1. Sr$_2$PbZrO$_6$ (P4/mmm), at p = 1.5 GPa: MACE-MPA-0+D3(BJ) (machine-learned potential) average volume per atom 14.8 Å³/atom
2. BeCd$_2$ZnSe$_4$ (Pm), +0.75% biaxial strain parallel to (100): PBE average volume per atom 25.0 Å³/atom
3. TiNiSi$_2$ (P4/mmm), uniaxial strain ε = +3% along [001]: MACE-MPA-0 (machine-learned potential) average volume per atom 12.6 Å³/atom
4. LiAgSe (P2$_1$), +1% biaxial strain parallel to (001): PET-OMat-S+D3(BJ) (machine-learned potential) average volume per atom 17.9 Å³/atom
5. Sc4InAl2GaN8 (P2/m), +1% uniaxial strain along [010]: PET-MAD-S 1.6+D3(BJ) (machine-learned potential) average volume per atom 10.5 Å³/atom
6. La$_2$Zr$_2$O$_7$ pyrochlore, uniaxial strain ε = -2% along [110]: PET-MAD-S 1.6 (machine-learned potential) average volume per atom 14.2 Å³/atom [experiment: unstrained La2Zr2O7 (Fd-3m): volume 14.35 Å³/atom (diffraction)]
7. cubic CsPbBr$_3$ (Pm-3m), uniaxial strain ε = +3% along [110]: PBEsol average volume per atom 40.6 Å³/atom [experiment: unstrained CsPbBr3 (Pm-3m): volume 40.45 Å³/atom (diffraction)]
8. CaSn$_2$ZnO$_4$ (I4mm), +1% biaxial strain parallel to (001): PET-OMAD-S+D3(BJ) (machine-learned potential) average volume per atom 16.6 Å³/atom
9. Ga$_3$PAs$_2$ (P3m1): PBE average volume per atom 22.7 Å³/atom
10. Ca$_2$TiRuO$_6$ (I4/m): MACE-MPA-0 (machine-learned potential) average volume per atom 11.7 Å³/atom
11. TaMnCoAl (F-43m): MACE-MPA-0 (machine-learned potential) average volume per atom 13.1 Å³/atom
12. Cs$_2$FCl (R-3m): PET-MAD-S 1.6 (machine-learned potential) average volume per atom 33.9 Å³/atom
13. Ba$_3$SeTe$_2$ (P-6m2), ordered, space group P-6m2, 19% unlike pairs: PET-OMat-S (machine-learned potential) average volume per atom 42.2 Å³/atom
14. tetragonal BaTiO$_3$, -1% biaxial strain parallel to (110): MACE-MPA-0+D3(BJ) (machine-learned potential) average volume per atom 12.8 Å³/atom [experiment: unstrained BaTiO3 (P4mm): volume 12.85 Å³/atom (diffraction)]
15. VMo$_3$Te$_2$S$_6$ (Pm): rVV10 average volume per atom 20.7 Å³/atom
16. WMoB$_4$ (P6$_3$mc): MACE-MPA-0 (machine-learned potential) average volume per atom 9.3 Å³/atom
17. Gd$_2$O$_2$Se (P-3m1), uniaxial strain ε = +1.5% along [0001]: PBEsol average volume per atom 17.6 Å³/atom [experiment: unstrained Gd2O2Se (P-3m1): volume 17.81 Å³/atom (diffraction)]
18. BiIn$_3$O$_6$ (R3), +1% biaxial strain parallel to (0001): LDA average volume per atom 13.5 Å³/atom
19. Sr$_3$MgSi$_8$ (R32): SevenNet-0 (machine-learned potential) (remark: doubtful: it relaxed to a cell whose proportions differ from the given one's by over 8%) average volume per atom 22.5 Å³/atom
20. Hg$_2$SeTe (P3m1): PET-OMAD-S (machine-learned potential) average volume per atom 31.7 Å³/atom
21. Ga$_5$SbAs$_6$ (Pmm2): PET-OMAD-S (machine-learned potential) average volume per atom 24.3 Å³/atom
22. Cd6ZnSeTe6 (Cm): Stillinger-Weber (force field) average volume per atom 32.2 Å³/atom
23. Pb$_2$TiNbO$_6$ (P4/mmm): LDA average volume per atom 12.3 Å³/atom
24. Sn4As3 (R-3m): PET-OMat-S (machine-learned potential) average volume per atom 26.3 Å³/atom [experiment: volume 24.76 Å³/atom (diffraction)]